Formula & Symmetry & Case & experimental value & Method & Remark & Result \\
\hline
Sc4Zn3Si & #166 & - & - & r2SCAN & - & density 4.625 g/cm³; mean distance to the nearest neighbour 2.813 Å; lattice constant a 4.676 Å; lattice constant c 22.98 Å; mean distance from the Si site to its 14 nearest neighbours 3.082 Å \\
TiTaMoRh & #216 & - & - & PET-OMAD-S (machine-learned potential) & - & shear modulus (Hill average) 93.86 GPa; Young's modulus (Hill average) 244.6 GPa; elastic constant C11 355.0 GPa; elastic constant C12 133.1 GPa; elastic constant C44 83.91 GPa; Poisson's ratio (Hill average) 0.303 \\
ZnTe & - & under 4 GPa & ZnTe (F-43m) at ambient pressure: thermal conductivity = 18 W/(m K) (300 K) & PBEsol & doubtful & mean lattice thermal conductivity at 300 K 19.47 W/(m K); mean lattice thermal conductivity at 300 K with a single isotope of each element 20.86 W/(m K) \\
RbInO2 & #166 & +3% [0001] uniaxial strain, lateral dimensions fixed & - & BEEF-vdW & - & energy relative to the unstrained cell 6.203 meV/atom; uniaxial stress, positive in tension 4.214 GPa \\